DFT results

crystal, space group, case, method, remark, result, experimental value
Te, "Pm-3m, no. 221", at 4.5 GPa, GGA-PBEsol, -, length of lattice vector a 3.084 Å; theoretical density 7.223 g cm⁻³; mean nearest-neighbour distance 3.084 Å; minimum first-shell distance around Te 3.084 Å; longest center-to-vertex distance in the Te coordination polyhedron 3.084 Å; volumetric strain -6.352 %, "Te (A8, P3121) at ambient pressure: density = 6.23 g/cm³ (X-ray)"
WO3, "Pbcn, no. 60", -1% uniaxial strain parallel to [100], HSE, -, length of lattice vector a 7.493 Å; b lattice parameter 7.769 Å; c-axis length 7.618 Å; theoretical density 6.945 g cm⁻³; mean nearest-neighbour distance 1.775 Å; minimum first-shell distance around W 1.751 Å, "unstrained WO3 (orthorhombic, Pbcn): density = 7160 kg/m³, or 7.16 g/cm³ (298 K)"
RuNi3Si8, Pm-3m, -, r²SCAN, -, length of lattice vector a 5.443 Å; theoretical density 5.169 g cm⁻³; mean nearest-neighbour distance 2.347 Å; minimum first-shell distance around Ru 2.401 Å; longest center-to-vertex distance in the Ru coordination polyhedron 2.401 Å, -
Al5PAsSb3, Imm2, at 1 GPa, HSE, -, length of lattice vector a 4.178 Å; b lattice parameter 4.180 Å; c-axis length 29.40 Å; theoretical density 3.921 g cm⁻³; mean nearest-neighbour distance 2.538 Å, -
CrRh2, "P6_3/mmc, no. 194", (11-20)-plane biaxial strain: +1%, r²SCAN, -, length of lattice vector a 2.668 Å; c-axis length 12.95 Å; theoretical density 10.81 g cm⁻³; mean nearest-neighbour distance 2.532 Å; minimum first-shell distance around Cr 2.532 Å; longest center-to-vertex distance in the Cr coordination polyhedron 2.668 Å, -
GaAl2B2Sb5, "R3m, no. 160", -1.5% uniaxial strain parallel to [0001], r²SCAN, -, length of lattice vector a 4.115 Å; c-axis length 50.11 Å; theoretical density 5.112 g cm⁻³; mean nearest-neighbour distance 2.440 Å; minimum first-shell distance around Ga 2.565 Å; longest center-to-vertex distance in the Ga coordination polyhedron 2.599 Å, -
Ag4Ni, Fmmm, -, GGA-PBEsol, "doubtful: the k-mesh, or the interpolation on it, may be too coarse", length of lattice vector a 4.013 Å; b lattice parameter 4.010 Å; c-axis length 19.07 Å, -
W2SeS2Te, Cm, -0.5% uniaxial strain along [001], r2SCAN+rVV10, -, length of lattice vector a 27.20 Å; b lattice parameter 3.290 Å; c-axis length 5.636 Å; theoretical density 8.555 g cm⁻³; mean nearest-neighbour distance 2.475 Å; minimum first-shell distance around W 2.384 Å, -
RbCaH3, "Pm-3m, no. 221", -, HSE, -, length of lattice vector a 4.527 Å; theoretical density 2.301 g cm⁻³; mean nearest-neighbour distance 2.451 Å, a = 4.547 Å (diffraction)
Sc2AlN3, "Immm, no. 71", at 6 GPa, GGA-PBEsol, -, length of lattice vector a 3.034 Å; b lattice parameter 4.371 Å; c-axis length 9.072 Å; theoretical density 4.386 g cm⁻³; mean nearest-neighbour distance 2.109 Å; minimum first-shell distance around N 2.075 Å, -
MoAs2, C2/m, at 20 GPa, r²SCAN, -, length of lattice vector a 8.813 Å; b lattice parameter 3.179 Å; c-axis length 7.510 Å; theoretical density 8.904 g cm⁻³; mean nearest-neighbour distance 2.459 Å; minimum first-shell distance around Mo 2.499 Å, "MoAs2 (monoclinic OsGe2-type, C2/m): a = 9.062, b = 3.296, c = 7.715 Å (C12/m1 setting, powder XRD, on the paper's own axes)"
AgCuGa4, "P4/mmm, no. 123", -, r²SCAN, -, length of lattice vector a 4.065 Å; c-axis length 6.328 Å; theoretical density 7.151 g cm⁻³; mean nearest-neighbour distance 2.513 Å; average nearest-neighbor distance around Cu (CN = 8) 2.481 Å, -